Simulation summary

DFT (r2SCAN) gives monoclinic ZnInGeN$_3$ (Cc) a volume of 13 Å³ per atom. DFT (r2SCAN) gives monoclinic Ga$_2$RuO$_5$ (Pc) a volume of 10 Å³ per atom. DFT (r2SCAN) predicts that orthorhombic FeRu$_2$P$_3$ (Pnma) has a volume of 13 Å³ per atom. hybrid DFT (HSE06) predicts that orthorhombic CuMg$_2$NiO$_4$ (Imma) has a volume of 9 Å³ per atom. DFT (r2SCAN) gives cubic NbV$_2$O$_7$ (Pa-3) a volume of 17 Å³ per atom. DFT (PBEsol) gives Ti3Mn6Al2Ge2 (R-3m) a volume of 12 Å³ per atom. DFT (r2SCAN) predicts that hexagonal SrCO$_3$ (P6$_3$/m) has a volume of 17 Å³ per atom. Experimentally, SrCO3 (Pnma) has a volume of 12.76 Å³/atom (diffraction). r2SCAN+rVV10 predicts that orthorhombic LaY$_2$P$_3$ (Immm) has a volume of 24 Å³ per atom. DFT (r2SCAN) predicts that AlTa3N6 (Pna21) has a volume of 12 Å³ per atom. r2SCANh predicts that Cu4ZnS3 (C2) has a volume of 16 Å³ per atom. DFT (r2SCAN) gives orthorhombic Rb$_2$CoO$_3$ (Cmce) a volume of 19 Å³ per atom. DFT (r2SCAN) gives tetragonal GaNbWO$_6$ (P4$_2$nm) a volume of 11 Å³ per atom.